* Mg<sub>5</sub>Zn (space group Amm2, #38), ε<sub>biax</sub> = +3% in the (100) plane: r2SCAN meta-GGA longest Mg–neighbour distance in the first coordination sphere 3.380 Å, perpendicular strain ε<sub>⊥</sub> along the (100) normal -1.419 %
* ordered Cs<sub>0.5</sub>K<sub>0.5</sub>ZnSb (space group P-3m1, #164): HSE06 hybrid DFT m<sub>e</sub>* 0.09 m₀
* AgAlS<sub>2</sub> (space group R3m, #160): DFT (PBEsol) volume 18.0 Å³ per atom [experiment: AgAlS2 (P3m1): volume = 18.14 Å³/atom (diffraction)]
* Hg<sub>2</sub>CdSTe<sub>2</sub> (space group I-4m2, #119): DFT-LDA E<sub>f</sub> -0.24 eV per atom
* Mn2TaS4 (space group C2/m): r2SCAN meta-GGA (remark: doubtful: it relaxed to a cell whose proportions differ from the given one's by over 8%) E<sub>f</sub> -1.04 eV per atom
* Cu<sub>2</sub>HgSnS<sub>4</sub> (space group I-42m, #121), 6 GPa: r2SCAN meta-GGA strong optical absorption onset E<sub>onset</sub> at 10 μm⁻¹ 1.630 eV, reflectivity at 589 nm 28.00 %, real refractive index (589 nm) 2.902, imaginary part of the refractive index at 589 nm 0.947, real refractive index (193 nm) 2.125, imaginary part of the refractive index at 193 nm 1.546
* Pb<sub>4</sub>GeS<sub>4</sub>Se (space group R3m, #160): OFR2 (remark: doubtful: it includes the strain energy of another functional's geometry) E<sub>f</sub> -0.55 eV per atom
* paraelectric BaAl<sub>2</sub>O<sub>4</sub>, ε<sub>biax</sub> = +2.4% in the (0001) plane: optPBE-vdW (remark: doubtful) hole effective mass m<sub>h</sub>* harmonically averaged over directions 2.718 m₀
* Al<sub>4</sub>BAs<sub>5</sub> (space group I-4m2, #119): r2SCANh computed direct gap E<sub>g</sub>,dir 1.705 eV
* Hf3PtS2Se6 (space group P2/m), -1% uniaxial strain along [010]: PET-OMat-S+D3(BJ) (machine-learned potential) volume 22.6 Å³ per atom
* MgGa<sub>2</sub>SiO<sub>6</sub> (space group R3, #146): r2SCAN meta-GGA computed direct gap E<sub>g</sub>,dir 4.610 eV
* MgCuZn<sub>2</sub>O<sub>4</sub> (space group I-42m, #121), 4 GPa: r2SCAN meta-GGA electronic DOS in a window of about ±0.2 eV centered on the Fermi energy 0.588 states/eV per atom, spin polarisation in the vicinity of the Fermi level -99.90 %, maximum local spin moment 0.602 Bohr magnetons
* CsVCl<sub>3</sub> (space group P6<sub>3</sub>/mmc, #194), under biaxial strain of +1.5% in the (0001) plane, other dimensions fixed: PBEsol+U (remark: doubtful) maximum local spin moment 2.679 Bohr magnetons [experiment: unstrained CsVCl3 (P63/mmc): ordered moment = 1.97 μB (for V, neutron diffraction)]
* Mo<sub>2</sub>CrRuN<sub>4</sub> (space group P-3m1, #164): PBEsol+DMFT highest long-lived on-site d-electron moment in the paramagnetic (PM) phase 0.959 Bohr magnetons, instantaneous d-shell moment (maximum over sites) 2.122 Bohr magnetons, m*/m<sub>band</sub> 1.557
* Ag<sub>2</sub>Al (space group Pnma, #62): r2SCAN meta-GGA volume 16.4 Å³ per atom
* BaCu<sub>2</sub>TiS<sub>4</sub> (space group I222, #23): r2SCAN meta-GGA computed bandgap 0.89 eV
* NbP (space group I4<sub>1</sub>md, #109): SevenNet-l3i5 (machine-learned potential) modulus of rigidity (Hill average) 100.5 GPa, polycrystalline Young's modulus (Hill) 257.0 GPa, single-crystal elastic constant C11 325.9 GPa, single-crystal elastic constant C12 173.2 GPa, single-crystal elastic constant C13 128.8 GPa, single-crystal elastic constant C33 253.0 GPa [experiment: C11 = 350 GPa (tetragonal non-centrosymmetric, single crystal, 77 K, ultrasound pulse-echo), C33 = 270 GPa (tetragonal non-centrosymmetric, single crystal, 77 K, ultrasound pulse-echo)]
* MgCd5ZnTe7 (space group R3m), -2% uniaxial strain along [11-20]: r2SCAN meta-GGA hole effective mass m<sub>h</sub>* harmonically averaged over directions 0.276 m₀, strain-induced change in total energy 1.933 meV/atom, applied uniaxial stress (σ > 0 for tension) -0.861 GPa
* C<sub>2</sub>H<sub>4</sub>N<sub>2</sub>Se<sub>2</sub> (space group P2<sub>1</sub>/c, #14): HSE06+D3 volume 13.9 Å³ per atom
* Ti<sub>3</sub>TaRu<sub>3</sub>Co (space group P4mm, #99): DFT (PBEsol) frequency of the lowest Γ-point optical mode (negative values denote imaginary frequencies) 72.78 cm-1
* In<sub>2</sub>GaBSb<sub>4</sub> (space group I-42m, #121): r2SCAN meta-GGA single-crystal elastic constant C44 39.13 GPa, polycrystalline Poisson's ratio ν (Hill average) 0.260, Vickers hardness predicted by an empirical model 4.696 GPa, longitudinal sound velocity v<sub>l</sub> (polycrystalline) 4.080 km s⁻¹, polycrystalline transverse sound velocity 2.325 km s⁻¹, Debye temperature derived from elastic moduli 251.1 K
* Ru<sub>2</sub>NiCu<sub>2</sub>Al<sub>5</sub> (space group Cm, #8): r2SCAN+rVV10 electronic DOS in a window of about ±0.2 eV centered on the Fermi energy 0.401 states/eV per atom
* Fe3Co2 (space group P-3m1), -4.5% biaxial strain in the (0001) plane: DFT-LDA net spin moment 2.11 μB per atom
* TaCo<sub>2</sub>Ni (space group I-4m2, #119), shear strain of +4.5% between the [100] and [001] directions: PBEsol+DMFT highest long-lived on-site d-electron moment in the paramagnetic (PM) phase 0.501 Bohr magnetons, instantaneous d-shell moment (maximum over sites) 1.489 Bohr magnetons, m*/m<sub>band</sub> 1.734
* Ba<sub>2</sub>Fe<sub>2</sub>OSe<sub>2</sub>Cl<sub>2</sub> (space group I4/mmm, #139): DFT (PBEsol) single-crystal elastic constant C13 36.21 GPa, single-crystal elastic constant C33 81.10 GPa, single-crystal elastic constant C44 29.96 GPa, maximum local spin moment 3.374 Bohr magnetons, polycrystalline Poisson's ratio ν (Hill average) 0.369
* LaClAt2 (space group R3m): r2SCAN+rVV10 computed direct gap E<sub>g</sub>,dir 2.417 eV
* HfRh<sub>4</sub>Cu<sub>2</sub>Si (space group P4/mmm, #123): HSE06 hybrid DFT volume 13.6 Å³ per atom
* V5Ge3 (space group P63/mcm), +1% uniaxial strain along [1-100]: DFT (PBEsol) volume 13.7 Å³ per atom [experiment: unstrained V5Ge3 (P63/mcm): volume = 14.23 Å³/atom (diffraction)]
* C12H14Cl4N4O2Pt (space group P-1), at 3 GPa: r2SCAN+D3(BJ) computed bandgap 1.83 eV
* Y2ZnIn (space group Fm-3m): PET-MAD-S 1.6 (machine-learned potential) volume 24.6 Å³ per atom
* RhSb2 (space group P21/c), -1.2% uniaxial strain along [100]: CAM-B3LYP computed bandgap 2.48 eV
* YbPd<sub>3</sub>B (space group Pm-3m, #221): EV93 electronic DOS in a window of about ±0.2 eV centered on the Fermi energy 0.728 states/eV per atom